r²SCAN gives HgZn2SSe2 [I-4m2, tetragonal] a hole mass (harmonic mean over directions) of 0.217 m_e. GGA-PBEsol gives the Sn_Ga defect in Y3Pd4Ga4 [C2/m, monoclinic] (sublattice concentration 1/12) a substitution energy of 0.18 eV. r2SCAN+rVV10+SOC predicts that the Pb_Al defect (site 3 of 4) in TiCo2Ni3Al4 [P4mm, tetragonal] (sublattice concentration 1/16) has a density of states within about 0.4 eV of the Fermi level of 0.646 states/eV per atom. GGA-PBEsol gives hcp Al a volume of 16.3 Å³/atom. In experiments on Al (Fm-3m), the volume is 16.60 Å³/atom (diffraction). LDA gives the (100) surface of Cs2GeCl5Br [I4mm] (11.0 Å film) an electron affinity of 4.88 eV. r²SCAN gives InGa3N2As2(11-20) [P3m1, trigonal] (thickness t = 7.2 Å) (remark: doubtful: the cells may differ in a second way, such as a distortion that only some of them made, so their differences needn't come from the stated change) a surface energy of -0.09 J/m2. HSE gives HfTiAuCu(110) [P4mm, tetragonal] (thickness t = 9.3 Å) a calculated band gap of 0.00 eV. r²SCAN predicts that BaAuSbTe3(010) [P21/m, monoclinic] (thickness t = 6.7 Å) has an electron affinity of 3.59 eV. r²SCAN predicts that CoCuInSb [Pmn21] has a density of 8.970 g/cm³, a mean distance to the nearest neighbour of 2.584 Å, a lattice constant a of 3.949 Å, a lattice constant b of 6.489 Å, a lattice constant c of 5.187 Å and a mean distance from Sb to its 7 nearest neighbours of 2.707 Å. GGA-PBEsol predicts that the neutral Ni_Mg defect (next to 10 Mg, 1 Ni and 1 Sn) in Mg14NiSn [P-6m2, hexagonal] (simulation box of 32 atoms) has a density of states within about 0.4 eV of the Fermi level of 0.394 states/eV per atom. r²SCAN predicts that RhCu4Zn5 [P4/mmm] has a density of states within about 0.2 eV of the Fermi level of 0.261 states/eV per atom. r²SCAN predicts that In2SnTeO8 [Cmmm, orthorhombic] has a hole mass (harmonic mean over directions) of 1.565 m_e. SCAN+rVV10 gives the As_P defect (site 1 of 8) in Ga3Al3B2P8 [R3m, rhombohedral] (sublattice concentration 1/24) (remark: doubtful: it includes the strain energy of another functional's geometry) a substitution energy of 0.08 eV. GGA-PBEsol gives Sr4Zn3Ga [Pmm2, orthorhombic] a density of states within about 0.4 eV of the Fermi level of 0.835 states/eV per atom. GGA-PBEsol predicts that the (001) surface of CoGeO3 [C2/c] (9.9 Å film) has a net moment of 0.60 μB/atom. GGA-PBEsol gives the neutral v_Cu defect (site 2 of 3) in Sr2Cu4GeP3 [P-4m2, tetragonal] (simulation box of 40 atoms) a density of states within about 0.4 eV of the Fermi level of 0.324 states/eV per atom. GGA-PBEsol gives In3Ga2As4Sb(010) [Cm, monoclinic] (thickness t = 8.5 Å) a surface energy of 0.54 J/m2. GGA-PBEsol gives Sr2AuN(11-20) [R3m, rhombohedral] (thickness t = 5.7 Å) (remark: doubtful: the gap is so narrow that the bands may be crossed or inverted) a calculated band gap of 0.09 eV. GGA-PBEsol predicts that the neutral v_O defect (site 2 of 5) in Fe2B2O5 [P-1, triclinic] (simulation box of 36 atoms) has a mean outward shift of the defect site's first shell of neighbours of -0.162 Å and a largest shift of a host atom of 0.739 Å. SevenNet-l3i5 (machine-learned potential) gives V6Mo5In [Immm] an elastic Debye temperature of 309.8 K. HSE predicts that a neutral Al interstitial in YSc2AlC [P4/mmm] (30-atom cell) has a density of states within about 0.4 eV of the Fermi level of 0.246 states/eV per atom. PBEsol+D3(BJ) predicts that Cd2SeTe(100) [P4/nmm, tetragonal] (thickness t = 8.3 Å) has an electron affinity of 3.94 eV. optPBE-vdW gives Pd8Sn [I4/mmm, tetragonal] a volume of 16.0 Å³/atom. PBEsol+DMFT predicts that Sb2CrS6 [P-1] has a largest lasting moment of a d shell in the paramagnet of 2.887 μB and a largest instantaneous moment of a d shell of 3.171 μB.